Simulation summary

cubic AlAgRuW (space group F-43m), on the lattice of TaRuAgAl; DFT-PBEsol (remark: doubtful); electronic DOS in a window of about ±0.2 eV centered on the Fermi energy 0.341 states/eV per atom
rhombohedral Ta2LiKO6 (space group R3), -2.4% biaxial strain in the (0001) plane; DFT-PBE (remark: doubtful); m_h* (harmonic average over directions) 2.272 m0
trigonal WNbS2Se2 (space group P3m1), -2.4% biaxial strain in the (0001) plane; GFN1-xTB (tight binding); electronic DOS in a window of about ±0.2 eV centered on the Fermi energy 0.754 states/eV per atom; total energy per atom referenced to zero strain 10.77 meV per atom; average in-plane stress (tensile positive) -4.217 GPa
tetragonal CuLaOSe (space group P4/nmm), +2% biaxial strain in the (001) plane; DFT-PBEsol; calculated E_g 1.39 eV; vs lab value: unstrained CuLaOSe (P4/nmm): band gap 2.8 eV (powder, diffuse reflectance absorption edge)
Mn4HgPb (space group P-6m2), +2.4% biaxial strain in the (10-10) plane, other dimensions held; DFT (LDA); magnetic moment per atom 0.04 Bohr magnetons per atom
Pt2NBr (space group P-4m2), on the lattice of Pt2NI; DFT-PBEsol; mean Fermi velocity ⟨v_F⟩ 1.938 10⁵ m/s
tetragonal B2Te5 (space group I4/m); DFT-PBE; lowest zone-center optical phonon frequency (negative if imaginary) 77.76 cm-1
orthorhombic CrO3 (space group Ama2), +3% uniaxial strain along [100], other dimensions held; PBE+D3(BJ); calculated E_g (direct) 2.067 eV; vs lab value: unstrained CrO3 (Ama2): optical gap 2.0 eV (crystalline)